Simulation summary

HSE06 run on SrSbAs [Cmcm], on the lattice of SrBiAs finished: computed band gap Eg = 0.00 eV
DD-PBE0 run on ZnC4H4S4 [C2] finished: computed band gap Eg = 4.22 eV
HSE12+SOC run on Zn5S2Se2Te [R3m], +3% biaxial strain in the (10-10) plane, other dimensions held finished: computed band gap Eg = 0.96 eV
HSE06 run on stannite Cu2CdSnSe4 [I-42m] finished: computed band gap Eg = 0.62 eV [experiment: band gap = 0.96 eV]